First-principles data

With optB88-vdW, we obtain for rhombohedral Sn₂Si₅C₂Ge₅ [R3m] ([0001] axis strained by +2%, remaining dimensions unchanged) a theoretical E_gap of 0.00 eV.
Calculations on monoclinic Ag₅CuSn₂ [Pm] (-1% strain applied along the [001] axis) with LDA yield an average volume per atom of 16.9 Å3/atom.
With GGA-PBEsol, we obtain for CdMg4S3Se2 [R3m] an average volume per atom of 24.4 Å3/atom.
With r²SCAN, we obtain for rock-salt ZrN (+3% (110) biaxial strain) a frequency of the lowest Γ-point optical mode (negative values denote imaginary frequencies) of 407.1 cm-1.
Calculations on orthorhombic In₂TeS [Fmmm] with PW91 (remark: doubtful: it includes the strain energy of another functional's geometry) yield a formation enthalpy of -0.37 eV atom⁻¹.
Calculations on orthorhombic Pb₂ZrHfO₆ [Pmm2] (+2% (001) biaxial strain) with MACE-MPA-0 (machine-learned potential) yield a strain energy Es of 8.125 meV/atom and an average in-plane stress (tensile positive) of 4.392 GPa.
With GGA-PBEsol, we obtain for Zn2SSe [P-4m2] a theoretical minimum vertical band gap of 1.545 eV.
With PBE+rVV10L, we obtain for HfZrN2 [Pmmn] an average DOS within approximately ±0.2 eV of the Fermi level of 0.265 states/eV per atom.
With PBE+D3(BJ), we obtain for hexagonal W₂S₃Te [P6̄m2] (P3m1 ordering, 15% unlike pairs) a mass density of 8.674 g/cm3, a mean NN distance of 2.490 Å, an a of 3.229 Å and a c of 25.09 Å.
With GGA-PBEsol, we obtain for orthorhombic Fe₂CuPt₃Ni₂ [Pmmm] (remark: not the ground state) a magnetization M of 1.06 μ_B/atom.
With r2SCAN+D3(BJ), we obtain for Al3PAsSb [Cm] (+3% biaxial strain in the (001) plane) a theoretical minimum vertical band gap of 1.313 eV.
With GGA-PBE, we obtain for tetragonal CaAgCoAs₂ [I4̄m2] an average DOS within approximately ±0.4 eV of the Fermi level of 0.686 states/eV per atom and a maximum local spin moment of 1.259 μB.
Calculations on HfCoSi2 [Immm] with GGA-PBE yield an a of 5.123 Å, a b lattice parameter of 7.687 Å and a c of 17.04 Å.
Calculations on orthorhombic BiSbO₄ [Cmmm] (+0.8% strain applied along the [001] axis) with HSE06@PBE yield a theoretical minimum vertical band gap of 3.189 eV.
Calculations on monoclinic Gd₃Fe₂Pt₅Sb₄ [C2/m] with PBE+U yield an average volume per atom of 20.3 Å3/atom.
With GGA-PBEsol, we obtain for tetragonal RuNiSi₄ [P4/mmm] a mass density of 5.429 g/cm3, a mean NN distance of 2.354 Å, an a of 3.841 Å, a c of 5.642 Å and an average distance from the Ru site to its 8 nearest neighbors of 2.429 Å.
Calculations on MgHgSnGeO6 [R3] with SevenNet-l3i5 (machine-learned potential) yield a frequency of the lowest Γ-point optical mode (negative values denote imaginary frequencies) of 77.73 cm-1.
With PBE+D3, we obtain for rhombohedral Cd₂SSe [R3m] an effective mass of electrons of 0.08 m0.
Calculations on VWO5 [I4mm] (at 7.5 GPa) with r²SCAN yield a relative volume variation of -5.021 %.
Experiment gives unstrained BiSI (Pnma) a volume of 29.62 Å³/atom (diffraction). Calculations on demicheleite-(I) (BiSI) (+1.5% strain applied along the [010] axis) with PET-OMAD-S+D3(BJ) (machine-learned potential) yield an average volume per atom of 27.2 Å3/atom.
Calculations on W4Se7Te [Cm] (+0.8% uniaxial strain along [010]) with PBE+D3(BJ) yield an average volume per atom of 20.5 Å3/atom.
With SCAN, we obtain for tetragonal Ce₂BiO₂ [I4/mmm] (+3% (100) biaxial strain) a magnetization M of 0.31 μ_B/atom.
Calculations on orthorhombic Cu₃CSe [Pmmm] with r2SCAN+rVV10 (remark: doubtful: it includes the strain energy of another functional's geometry) yield a formation enthalpy of 0.52 eV atom⁻¹.
With GGA-PBE, we obtain for orthorhombic Zr₄Ta₄SiCN₄ [C222] an average DOS within approximately ±0.4 eV of the Fermi level of 0.435 states/eV per atom.